DFT results

Q: What does HSE give for antimony substituting for magnesium in Ba2MgH6 (No. 225) (1 out of 8) (remark: doubtful: it includes the strain energy of another functional's geometry)?
A: The substitutional energy is 4.8 eV.

Task: estimate the GGA-PBEsol result for a (100)-oriented surface of cesium copper tribromide (CsCuBr3) (No. 139) (11.0 Å slab) (remark: doubtful: so small a gap may close between the k-points).
Answer: calculated band gap 0.0 eV
In the lab, bulk CsCuBr3 (orthorhombic, face-sharing octahedral dimers, C2221) shows a band gap of 1.8 eV (powder, 300 K, diffuse reflectance UV-Vis).

Q: What does GGA-PBEsol give for Sn substituting for Ge (site 2 of 7) in Y4Ge7 (P21) (1 in 28) (remark: doubtful: the cells may differ in a second way, such as a distortion that only some of them made, so their differences needn't come from the stated change)?
A: The substitutional energy is 0.4 eV.

Task: estimate the r2SCAN+rVV10 result for In5Ga3Se6S2 (No. 156).
Answer: formation energy -0.7 eV/atom

Task: estimate the MACE-MPA-0 (machine-learned potential) result for ZrRh2 (Pnma).
Answer: frequency of the lowest Γ-point optical mode (negative values denote imaginary frequencies) 65.68 1/cm

Task: estimate the PET-OMat-S (machine-learned potential) result for germanium substituting for silicon (8-fold site) in ScRh3Si7 (No. 167) (1 out of 28).
Answer: substitutional energy 0.4 eV

Q: What does r²SCAN give for the (010) surface of Ba2SeTe (Pmmn) (10.2 Å film)?
A: The γ_surf is 0.3 J/m^2.

Q: What does GGA-PBEsol give for a (001)-oriented surface of potassium hexabromoosmate (K2OsBr6) (No. 12) (5.9 Å slab)?
A: The DOS within ~0.2 eV of EF is 0.586 states/eV per atom, the spin polarisation near the Fermi level is -99.77 % and the maximum local spin moment is 1.272 μ_B.

Q: What does GGA-PBEsol give for gallium substituting for aluminum in LaIrAl (No. 189) (doped with 11.1% gallium)?
A: The DOS within ~0.4 eV of EF is 0.694 states/eV per atom.

Q: What does LDA give for the neutral sulfur vacancy (next to 2 Mo and 1 Ta) in a sheet of TaMo2S6 (27-site supercell)?
A: The E_vac − EF is 5.8 eV.

Task: estimate the r2SCAN+SOC result for lead substituting for indium (next to 2 Sb and 4 Se) in In2SbSe (No. 123) (1 out of 16) (remark: doubtful: it includes the strain energy of another functional's geometry).
Answer: substitutional energy 0.2 eV

Q: What does GGA-PBEsol give for YScVAsO8 (No. 119)?
A: The static relative permittivity is 16.

Task: estimate the HISS result for V4W3Cr (No. 123).
Answer: DOS within ~0.2 eV of EF 0.741 states/eV per atom

Q: What does vdW-DF3-opt2 give for the (100) surface of RbLiBr2 (Immm) (10.7 Å film) (remark: doubtful: it includes the strain energy of another functional's geometry)?
A: The γ_surf is 0.3 J/m^2.

Q: What does HSE give for copper substituting for mercury in CdHgS2 (No. 160) (1 out of 7)?
A: The net spin magnetization integrated over the cell is 1 μ_B and the maximum local spin moment is 0.375 μ_B.

Task: estimate the HSE03+SOC result for Mg2AuSn(110) surface (No. 123) (11.5 Å slab) (remark: doubtful).
Answer: DOS within ~0.2 eV of EF 0.365 states/eV per atom

Q: What does r2SCAN+D3(BJ)-ATM give for TiV2N(100) surface (No. 129) (4.5 Å slab)?
A: The DOS within ~0.2 eV of EF is 0.830 states/eV per atom.

Task: estimate the r²SCAN result for potassium substituting for barium in BaSrPt2Ga2 (No. 164) (1 out of 4).
Answer: DOS within ~0.4 eV of EF 0.606 states/eV per atom

Q: What does SOGGA11 give for Be2Ge2PSbAs2 (No. 1)?
A: The calculated band gap is 0.0 eV.

Q: What does r²SCAN give for Pd6Ga8Al (No. 148)?
A: The a is 7.348 Å, the lattice constant c is 15.51 Å, the ρ is 8.403 g/cm³, the average distance from each atom to its closest neighbor is 2.533 Å and the shortest interatomic distance is 2.524 Å.

Q: What does GGA-PBEsol give for Cd4TeSe2S (Pm)?
A: The harmonic mean of the directional hole effective masses is 0.160 m₀ and the ΔE_mix vs. P3m1 Cd2SeS and P3m1 Cd2TeSe is 2.516 meV per atom.

Task: estimate the HSE result for a neutral niobium-on-aluminum antisite defect in Hf2NbAl (No. 123) (32-site supercell).
Answer: DOS within ~0.4 eV of EF 0.797 states/eV per atom

Task: estimate the HSE result for the neutral aluminum vacancy (site 1 of 2) in Pt2NiCuAl2 (No. 160) (24-site supercell).
Answer: DOS within ~0.4 eV of EF 0.324 states/eV per atom

Q: What does r²SCAN give for Sn3Si5C4Ge4 (No. 8)?
A: The volume per atom is 17 Å³/atom.